Simulation summary

rock-salt holmium nitride by optB88-vdW => lattice parameter along the a axis 4.868 angstrom [lab value: a = 4.87 Å (powder)]
Eu2ZnGe2OS6 (P-421m) by PBEsol => lattice parameter along the a axis 9.260 angstrom, unit-cell edge length c 6.037 angstrom [lab value: a = 9.397, c = 6.159 Å (powder XRD)]
Cr₃B₄ (#71) by LAK => lattice parameter along the a axis 2.933 angstrom, cell parameter along the b axis 3.131 angstrom, unit-cell edge length c 12.978 angstrom [lab value: a = 2.952, b = 2.986, c = 13.02 Å (diffraction, on the paper's own axes)]
orthorhombic palladium disulfide by HSE06 => lattice parameter along the a axis 5.441 angstrom, cell parameter along the b axis 5.529 angstrom, unit-cell edge length c 8.810 angstrom [lab value: a = 5.46, b = 5.541, c = 7.531 Å (powder, on the paper's own axes)]
Ga₃Rh (#136) by revPBE => lattice parameter along the a axis 6.584 angstrom, unit-cell edge length c 6.725 angstrom [lab value: a = 6.481, c = 6.527 Å (powder XRD)]
cotunnite-type lead bromide (#62) by PBE0 => lattice parameter along the a axis 8.204 angstrom, cell parameter along the b axis 4.701 angstrom, unit-cell edge length c 10.290 angstrom [lab value: a = 8.059, b = 4.732, c = 9.54 Å (diffraction, on the paper's own axes)]
ZnBr₂ (zinc bromide) (#142) by r2SCAN => lattice parameter along the a axis 11.790 angstrom, unit-cell edge length c 21.578 angstrom [lab value: a = 11.389, c = 21.773 Å (diffraction)]
Ruddlesden-Popper strontium orthotitanate (#139) by r2SCAN => lattice parameter along the a axis 3.889 angstrom, unit-cell edge length c 12.586 angstrom [lab value: a = 3.884, c = 12.6 Å (K2MgF4 type)]
delafossite palladium cobaltate (#166) by vdW-DF3-opt2 => lattice parameter along the a axis 2.834 angstrom, unit-cell edge length c 17.759 angstrom [lab value: a = 2.831, c = 17.746 Å (delafossite 3R, hexagonal setting, powder X-ray diffraction)]
K₂Mo₂O₇ (potassium dimolybdate) (#2) by r2SCAN0 => lattice parameter along the a axis 6.950 angstrom, cell parameter along the b axis 7.206 angstrom, unit-cell edge length c 7.534 angstrom, lattice angle α 82.15 °, crystallographic angle β 68.39 °, γ 85.81 °
GaPd₂ (#62) by RPBE => lattice parameter along the a axis 5.642 angstrom, cell parameter along the b axis 4.131 angstrom, unit-cell edge length c 7.955 angstrom [lab value: a = 5.493, b = 4.064, c = 7.814 Å (diffraction, on the paper's own axes)]
RhSi (rhodium silicide) (#14) by B3LYP => lattice parameter along the a axis 4.667 angstrom, cell parameter along the b axis 4.544 angstrom, unit-cell edge length c 5.691 angstrom, crystallographic angle β 114.00 ° [lab value: a = 4.588, b = 4.568, c = 5.535 Å (on the paper's own axes)]
SmBiW2O9 (Pnma) by PBE0 => lattice parameter along the a axis 32.526 angstrom, cell parameter along the b axis 5.673 angstrom, unit-cell edge length c 3.999 angstrom [lab value: a = 32.38, b = 5.664, c = 3.996 Å (293 K, diffraction, on the paper's own axes)]
Pt₃Ho (#221) by OFR2 => lattice parameter along the a axis 4.056 angstrom [lab value: a = 4.058 Å (ordered Cu3Au type)]
Al₂Li₃ (#166) by HSE06 => lattice parameter along the a axis 4.436 angstrom, unit-cell edge length c 14.069 angstrom [lab value: a = 4.508, c = 14.259 Å]
green phase Gd211 by r2SCAN+rVV10 => lattice parameter along the a axis 12.240 angstrom, cell parameter along the b axis 5.703 angstrom, unit-cell edge length c 7.193 angstrom [lab value: a = 12.321, b = 5.724, c = 7.226 Å (diffraction, on the paper's own axes)]